At the PBE+D3(BJ) level, GaAlSb2 (P3m1) (at 20 GPa) shows a calculated smallest direct gap of 0.985 eV.
According to GGA-PBEsol, ordered NiZnSb0.5As0.5 (P4mm) (-1.5% uniaxial strain along [001]) has a mean lateral strain ε_lat of 0.488 %.
According to SCAN, InPbSi (P63/mmc) (at 1 GPa) has a density of states within about 0.2 eV of the Fermi energy of 0.406 states/eV per atom.
At the SevenNet-0 (machine-learned potential) level, Fe3Li2O8Te (P63mc) shows a cell volume per atom of 11 Å³/atom.
According to SevenNet-0 (machine-learned potential), LaNaO6Zr2 (I-42m) (+3% biaxial strain in the (001) plane) has a cell volume per atom of 15 Å³/atom.
At the GGA-PBE level, NbO8Ti3 (Pmm2) (-1.2% biaxial strain in the (010) plane) (remark: doubtful) shows a density of states within about 0.4 eV of the Fermi energy of 0.334 states/eV per atom.
As measured, SiC (P63mc) has a = 3.079, c = 20.146 Å (8-layer polytype, diffraction). As measured, SiC (moissanite, P63mc) has a density of 3.22 g/cm³ (synthetic). According to GGA-PBE, 8H-carborundum (P63mc) has an a of 3.095 angstrom, a cell parameter along the c axis of 20.24 angstrom, a crystallographic density D_x of 3.171 g/cm3 and a mean nearest-neighbour distance of 1.895 angstrom.
At the MACE-MPA-0 (machine-learned potential) level, Mo2N3V (Cmc21) shows a formation enthalpy of -0.6 eV per atom.